rSCAN run on CdI2, isolated sheet finished: IP = 6.74 eV
SCAN run on rhombohedral Sb, under biaxial strain of +2% in the (0001) plane, other dimensions fixed finished: energy relative to the unstrained structure = 9.781 meV/atom, mean in-plane stress σ_∥ (positive = tensile) = 2.518 GPa
PBE0 run on matlockite PbFCl, pressure: 6 GPa finished: calculated E_g^dir = 5.386 eV; vs experiment: PbFCl (P4/nmm) at ambient pressure: band gap = 5.2 eV (single crystal, reflection spectroscopy)
RPBE run on TaNb2C3 in Amm2 finished: density of states N(E) averaged over approximately E_F ± 0.2 eV = 0.825 states/eV per atom
LDA+U run on BiFeO3 in R3c, under biaxial strain of +1.5% in the (0001) plane, other dimensions fixed (remark: not the ground state) finished: net magnetization = 1.00 μ_B/atom; vs experiment: BiFeO3 (perovskite): saturation moment per atom = 0.01 μB (in a saturating field, 5 K, weak ferromagnetism of canted antiferromagnet, epitaxial film, SQUID magnetometry)
r²SCAN run on CrReS4 in P2/m (remark: doubtful: it includes the strain energy of another functional's geometry) finished: E_form = -0.45 eV per atom
PBEsol run on HfMoPt8 in P-1, uniaxial strain ∥ [001]: -2.4% finished: cell length a = 4.872 Å, b-axis length = 4.860 Å, c lattice constant = 7.186 Å, theoretical density = 20.02 g cm⁻³, average distance from each atom to its closest neighbor = 2.712 Å, shortest bond length from Mo to its first coordination sphere = 2.707 Å
PBEsol run on CaMgAsI in Pmm2, +3% biaxial strain parallel to (001) finished: calculated E_g^dir = 1.282 eV